Calculations on triclinic Zn₄Sn₄O₁₁ (No. 1) with DFT (r2SCAN) yield an energy of formation of -1.6 eV/atom. Calculations on orthorhombic BaZnIn (No. 62) with r2SCAN+rVV10 yield a shear modulus of 18 GPa and a Young's modulus of 45 GPa. With DFT (r2SCAN), we obtain for monoclinic KTbPdO₃ (No. 12) an energy of formation of -2.2 eV/atom. With r2SCAN+rVV10, we obtain for tetragonal AgHg₂ (No. 140) an elongation of the equilibrium shape of 1.09, a flatness of the equilibrium shape of 1, a mean surface energy of the equilibrium shape of 0.678 J/m², a formation energy of a 5 nm particle of 0.143 eV per atom and a sphericity of the equilibrium shape of 0.97. Calculations on BaGa2GeSe6 (P1) with evGW0 yield a theoretical band gap of 3.4 eV. Measurements on BaGa2GeSe6 (alloy, R3) find a band gap of 2.22 eV. With DFT (r2SCAN), we obtain for trigonal Ti₆Ga₂N(0001) surface (No. 164) a work function of 4.2 eV. With HSEsol, we obtain for Hg7CdZn24Se32 (Cm) a net moment of 0.0 μB/atom. With r2SCAN+rVV10, we obtain for triclinic AgZn₃InS₅ (No. 1) a volume of 21 Å³/atom. With DFT (r2SCAN), we obtain for strontianite (SrCO₃) (no spin) an energy of formation of -2.5 eV/atom. In experiments on SrCO3 (Pnma), the formation enthalpy is -1218.4 kJ/mol, or -2.5255 eV/atom (298 K). Calculations on Sc3Zr2Sb3 (P63/mcm) with DFT (r2SCAN) yield a shear modulus of 50 GPa and a Young's modulus of 127 GPa. Calculations on rhombohedral Pt₂Ag₃ (No. 166) with DFT (r2SCAN) yield a density of 14.63 g/cm³, an energy above competing phases of 1 meV/atom, a cohesive energy of 4.05 eV/atom and a states at Fermi level of 0.37 per eV per atom. Calculations on cubic MgCuSn (No. 216) with DFT (r2SCAN) yield an energy of the cheapest swap of two unlike atoms of 1.41 eV. Calculations on wurtzite-stannite Ag₂HgSnS₄ with G₀W₀@r2SCAN (with r2SCAN's spin-orbit coupling added) yield a theoretical least direct gap by G0W0 with spin-orbit coupling of 0.94 eV and a theoretical excess of the least direct gap over the band gap by G0W0 with spin-orbit coupling of 0.00 eV. Calculations on monoclinic LaPd₂In₂(1 0 1) surface (No. 11) with DFT (r2SCAN) yield a surface energy of 1.0 J/m2. Calculations on hexagonal LiTl₃Mo₂O₈(213̄0) surface (No. 186) with DFT (r2SCAN) (remark: perhaps lowered by a distortion) yield a surface energy of 0.3 J/m2. Calculations on monoclinic Mg₃₁Ru₃₂SnP₃₂ (No. 8) with DFT (r2SCAN) yield an energy of formation of -0.7 eV/atom.